crystal, symmetry, case, experiment, method, result
NaOH, "P212121, No. 19", -, -, DFT (PBE), bulk elastic modulus 23 GPa
GaZn2CuSe4, "P-42c, No. 112", -, -, r2SCAN+rVV10, magnetization M 0.00 μB/atom
IrW2B2, "Immm, No. 71", -, -, r2SCAN meta-GGA, density 17.09 g/cm3; energy of cohesion 7.41 eV per atom; D(E_F) 0.36 per eV per atom
LiO3, "Imm2, No. 44", compare: mixture, volume = 9.78 Å³/atom (diffraction), DFT (PBEsol), PBEsol equilibrium volume 9.52 A^3/atom; E_form at the PBEsol level -0.699 eV per atom; maximum atomic moment m_max at the PBEsol level 0.18 Bohr magnetons
RhSrH7, "P2/c, No. 13", -, -, DFT-LDA, density 4.14 g/cm3
Mn2O5As, "C2/c, No. 15", -, -, r2SCAN+U, calculated band gap 0.86 eV
CuYPbSe3, "Cmcm, No. 63", -, "CuYPbSe3 (orthorhombic): density = 6.9279 g/cm³ (calculated from lattice parameters, X-ray)", r2SCAN meta-GGA, density 6.80 g/cm3; E_hull (compound itself excluded from the hull) -6 meV atom⁻¹; energy of cohesion 4.26 eV per atom
LiSbO3, R-3, "temperature: 300, carriers: electrons, doping: 19", -, r2SCAN meta-GGA, electron mobility μ_e at 300 K along the second-highest-mobility axis (AMSET) 109 cm2/V·s; ratio of POP to total scattering rate for electrons in the pristine crystal at T = 300 K 94 %; AMSET-calculated mobility at 300 K for an electron concentration of 10¹⁹ cm⁻³ 73 cm2/V·s; electrical conductivity at an electron concentration of 10¹⁹ cm⁻³ and 300 K (AMSET) 116 S/cm; peak dimensionless figure of merit for electron carriers at 300 K with an assumed phonon thermal conductivity κ_ph 0.09; deformation potential Ξ of the conduction band 5.1 eV
MoCr3La2Sr2O12, "C2/m, No. 12", -, -, r2SCAN meta-GGA, magnetization M 0.10 μB/atom
Cs2NaP7, P1, -, -, HSEsol, ΔH_f -0.39 eV per atom
Mn2KSe2, "Fmmm, No. 69", -, -, r2SCAN meta-GGA, V/N 23.3 A^3/atom
GaCuI4, "I-4, No. 82", -, volume = 35.91 Å³/atom (diffraction), r2SCAN+D4, V/N 36.1 A^3/atom
MnNaO2, "I41/a, No. 88", -, MnNaO2 (C2/m): ordered moment = 2.92 μB (for Mn), r2SCAN meta-GGA, maximum atomic magnetic moment μ_max 3.24 Bohr magnetons; net magnetization 0.00 T; ferromagnetic stabilization energy relative to the lowest competing magnetic order -20 meV per magnetic atom
NbMn2La3O9, "P-3m1, No. 164", -, -, r2SCAN+U, maximum atomic magnetic moment μ_max 4.00 Bohr magnetons; net magnetization 0.00 T; ferromagnetic stabilization energy relative to the lowest competing magnetic order -48 meV per magnetic atom
FeTi, "Cmmm, No. 65", transition: Curie, -, "PBE force theorem, Monte Carlo", T_C (magnetic force theorem) 362 K
RuRbCl6, "R-3, No. 148", -, -, r2SCAN+rVV10, density 3.25 g/cm3; E_hull (compound itself excluded from the hull) 11 meV atom⁻¹; energy of cohesion 3.09 eV per atom
Th2KSe6, "Immm, No. 71", no spin, -, r2SCAN meta-GGA, V/N 29.1 A^3/atom
Rh3UB2, "P6/mmm, No. 191", -, -, r2SCAN meta-GGA, V/N 13.2 A^3/atom
MnLi2O2, "Immm, No. 71", -, MnLi2O2 (P-3m1): volume = 9.38 Å³/atom (diffraction), r2SCAN+rVV10, V/N 10.5 A^3/atom
FeF4, "P21/c, No. 14", -, -, r2SCANh, calculated minimum direct band gap 3.01 eV; density 3.51 g/cm3
RuPdP, F-43m, -, -, r2SCAN meta-GGA, V/N 14.3 A^3/atom
LaPt3Si2, P6/mmm, -, -, r2SCAN meta-GGA, V/N 17.8 A^3/atom
GdBaLiTe3, "Cmcm, No. 63", -, -, DFT (PBE), V/N 33.2 A^3/atom
NiMn6Ca3As6, "P1, No. 1", -, -, r2SCAN+rVV10, maximum atomic magnetic moment μ_max 3.98 Bohr magnetons; net magnetization 0.00 T; ferromagnetic stabilization energy relative to the lowest competing magnetic order -191 meV per magnetic atom
Ir3Ta, "P63/mmc, No. 194", -, Ir3Ta (Pm-3m): density = 20.6 g/cm³ (approximate), DFT (PBE), density 20.83 g/cm3; E_hull (compound itself excluded from the hull) 12 meV atom⁻¹; energy of cohesion 8.21 eV per atom; D(E_F) 0.36 per eV per atom
AuSr2N, "Cmcm, No. 63", -, -, r2SCAN meta-GGA, ΔH_f -0.75 eV per atom
Ba(OH)Cl·2H2O, "P4/nmm, No. 129", -, -, r2SCAN+rVV10, V/N 11.4 A^3/atom
U2GdO5F, "Imm2, No. 44", -, -, HSE06 hybrid DFT, magnetization M 0.33 μB/atom
Cr4Pt3CeO12, "Im-3, No. 204", -, -, r2SCAN+U, ΔH_f -1.91 eV per atom
BiSnMn2Ba, "P4/nmm, No. 129", -, -, r2SCAN meta-GGA, maximum atomic magnetic moment μ_max 4.26 Bohr magnetons; net magnetization 0.00 T; absolute DOS spin polarization at E_F 0.0 %; ferromagnetic stabilization energy relative to the lowest competing magnetic order -107.2 meV per magnetic atom
BaCrF4, C2/m, -, -, r2SCAN+U, maximum atomic magnetic moment μ_max 2.92 Bohr magnetons; net magnetization 0.00 T; ferromagnetic stabilization energy relative to the lowest competing magnetic order -39 meV per magnetic atom
Nb2Cu3Tl3S8, "C2, No. 5", -, -, r2SCAN+rVV10, ΔH_f -0.75 eV per atom